Simulation summary

DFT-PBEsol predicts that cubic ScZr₃O (Pm3̄m) has a Poisson's ratio (Hill average) of 0.281, a longitudinal speed of sound in a polycrystal of 5.873 km/s, a transverse speed of sound in a polycrystal of 3.239 km/s and an elastic Debye temperature of 408.5 K.
DFT-HSE06 predicts that cubic CaCu₃Si₄O₁₂ (Im3̄) has a Poisson's ratio (Hill average) of 0.224, a longitudinal speed of sound in a polycrystal of 9.956 km/s, a transverse speed of sound in a polycrystal of 5.938 km/s and an elastic Debye temperature of 965.9 K.
DFT-r2SCAN gives orthorhombic Mn₂NbGe (Ama2) a Poisson's ratio (Hill average) of 0.310, a longitudinal speed of sound in a polycrystal of 6.397 km/s, a transverse speed of sound in a polycrystal of 3.356 km/s and an elastic Debye temperature of 474.2 K.
DFT-PBEsol predicts that Pu4Sb3P (Pm-3m) has a Poisson's ratio (Hill average) of 0.270, a longitudinal speed of sound in a polycrystal of 3.371 km/s, a transverse speed of sound in a polycrystal of 1.894 km/s and an elastic Debye temperature of 207.9 K.
MACE-MPA-0 (machine-learned potential) gives cubic Sr₃AlO (Pm3̄m) a Poisson's ratio (Hill average) of 0.202, a longitudinal speed of sound in a polycrystal of 4.607 km/s, a transverse speed of sound in a polycrystal of 2.817 km/s and an elastic Debye temperature of 306.1 K.
DFT-r2SCAN predicts that Pd10CdNi (C2/m) has a Poisson's ratio (Hill average) of 0.359, a longitudinal speed of sound in a polycrystal of 4.610 km/s, a transverse speed of sound in a polycrystal of 2.160 km/s and an elastic Debye temperature of 293.6 K.
DFT-PBEsol gives cubic Ba₂CoVO₆ (Fm3̄m) (remark: doubtful) a Poisson's ratio (Hill average) of 0.210 and a longitudinal speed of sound in a polycrystal of 5.041 km/s.
DFT-PBEsol predicts that rock-salt LaTe (Fm-3m) has a Poisson's ratio (Hill average) of 0.335, a longitudinal speed of sound in a polycrystal of 3.740 km/s, a transverse speed of sound in a polycrystal of 1.863 km/s and an elastic Debye temperature of 194.1 K. In the lab, it shows a Debye temperature of 175 K (calorimetric, low-temperature specific heat).